Simulation summary

formula, symmetry, case, measured, functional, remark, result
VCo3, P63/mmc, -, -, r2SCAN, -, largest atomic magnetic moment 1.21 μB; μ_0M_s 0.51 T; absolute DOS spin polarization at EF 91 %
Ti2CoAl, Fm-3m, -, -, PBE, -, net magnetization 0.00 Bohr magnetons per atom
Ba2(SeO3)(SeO4), Pm, -, -, r2SCANh, -, mean atomic volume 16.5 A^3/atom
HfO2, Pbcn, -, -, PBE, -, net magnetization 0.00 Bohr magnetons per atom
HfHo2O4Br2, Ccce, -, -, PBE, 4f moments left out, net magnetization 0.00 Bohr magnetons per atom
Fe2PbO4, P6_3, -, -, r2SCAN+U, -, largest atomic magnetic moment 3.66 μB; μ_0M_s 0.00 T; energy by which FM order is favored over the best competing order -324 meV per magnetic atom
Li2SiAs2, P2_12_12_1, -, -, HSE06, -, computed minimum direct energy gap 1.96 eV
FeMnLaBaO6, P4/nmm, -, -, r2SCAN, -, E_f -2.71 eV per atom
Cu2SrO2, I4_1/amd, "gap: HSE06, wavelength: 589, thickness: 500", -, "r2SCAN with independent particles and HSE06's gap, at long wavelengths", -, independent-particle refractive index in the long-wavelength limit 2.23; long-wavelength birefringence in the independent-particle approximation 0.051
CoRe4B, I422, -, -, r2SCAN, -, E_f -0.02 eV per atom
CaMnB2O6, R-3, -, -, r2SCAN+U, -, E_f -2.65 eV per atom
Zn3MoN4, Pmn21, -, "volume 12.33 Å³/atom (295 K, diffraction)", r2SCAN+D4, -, mean atomic volume 12.0 A^3/atom
Bi2Te3, C2/m, -, "Bi2Te3 (R-3m): cohesive energy 2.34 eV per atom (heats of formation); Bi2Te3 (tellurobismuthite, R-3m): density 7.815 g/cm³", PBE, -, density 7.31 g/cm3; E_hull (compound itself excluded from the hull) 72 meV/atom; E_coh per atom 2.63 eV per atom
CrLi2HO2, Immm, -, -, r2SCAN, -, net magnetization 0.00 Bohr magnetons per atom
BiNaSe2, R-3m, -, -, PBE, -, mean atomic volume 27.6 A^3/atom
NaBF4, P6_422, -, -, PBE, -, net magnetization 0.00 Bohr magnetons per atom
HgTl2SiTe4, P4/nbm, -, -, r2SCAN+rVV10, -, bulk modulus 27 GPa
Li3SCl, R-3m, -, -, r2SCAN, -, density 1.68 g/cm3; E_hull (compound itself excluded from the hull) 22 meV/atom; E_coh per atom 3.51 eV per atom
HgAgRb2F6, I4/m, -, -, r2SCAN, -, computed minimum direct energy gap 0.87 eV
WFe2Cs2O7, C2, -, -, PBE, -, E_f -1.80 eV per atom
PtY2Te2, R-3m, -, -, r2SCAN+rVV10, -, net magnetization 0.00 Bohr magnetons per atom
Li4V3O8, R-3m, -, -, r2SCAN+U, -, density 3.79 g/cm3; E_hull (compound itself excluded from the hull) 122 meV/atom
MoNaK2O3F3, P4_2nm, -, -, r2SCAN, -, mean atomic volume 14.7 A^3/atom
Fe3OHF5, P1, -, -, r2SCAN+U, -, density 4.04 g/cm3; E_hull (compound itself excluded from the hull) 50 meV/atom